SCAN run on Sn7Si (space group P3m1), +1.5% biaxial strain in the (0001) plane finished: volume = 33.9 A^3/atom
revPBE run on Hf2RuN3 (space group P-3m1) (remark: doubtful: it includes the strain energy of another functional's geometry) finished: E_f = -0.82 eV atom⁻¹
DFT-PBE run on tantalum diboride (space group P6_3/mmc) finished: density of states within about 0.4 eV of the Fermi energy = 0.098 states/eV per atom
SevenNet-0 (machine-learned potential) run on PdSi2 (space group I4/mcm) finished: volume = 14.9 A^3/atom
GLLB-SC run on trigonal GST (remark: doubtful: the k-points may have missed a band edge, or a crossing of bands) finished: calculated direct gap E_g,dir = 0.500 eV; vs experiment: optical gap 0.5 eV (hexagonal)
PET-MAD-S 1.6 (machine-learned potential) run on Ga3PAs2 (space group P3m1), +1.5% biaxial strain parallel to (0001), zero out-of-plane strain finished: minimum optical phonon frequency ω_min at the Γ point (imaginary modes negative) = 59.19 cm⁻¹
DFT-r2SCAN run on ScTaO4 (space group Pc), +2% biaxial strain in the (010) plane finished: calculated direct gap E_g,dir = 3.586 eV
DFT (LDA) run on cubic perovskite sodium tantalate, pressure: 8 GPa finished: volume = 11.6 A^3/atom; vs experiment: NaTaO3 (Pm-3m) at ambient pressure: volume 12.15 Å³/atom (diffraction)
vdW-DF-cx run on La4N2Te3 (space group Pnnm) finished: hole eff. mass (directional harmonic avg.) = 0.694 m₀
DFT (LDA) run on Sr3CoFe2O6 (space group P4/mmm) finished: density of states within about 0.4 eV of the Fermi energy = 0.537 states/eV per atom, spin polarization near E_F = -64.23 %, maximum local spin moment = 2.051 μ_B
PET-OMat-S (machine-learned potential) run on L12 Pt3Sn finished: K_0 = 195 GPa
MACE-MPA-0 (machine-learned potential) run on rhombohedral double perovskite Ba2BiSbO6 finished: E_f = -2.20 eV atom⁻¹
PET-MAD-S 1.6 (machine-learned potential) run on Ti2WMoAl12 (space group I4/mmm) finished: K_0 = 116 GPa
HSE06@PBE run on ZnSnCl6, freestanding sheet finished: valence band maximum below the vacuum level = 8.95 eV
PET-OMat-S (machine-learned potential) run on CoVSi2 (space group Pmmm) finished: minimum optical phonon frequency ω_min at the Γ point (imaginary modes negative) = 134.4 cm⁻¹
DFT (LDA) run on CdSc2S4 (space group I-4) finished: E_f = -1.48 eV atom⁻¹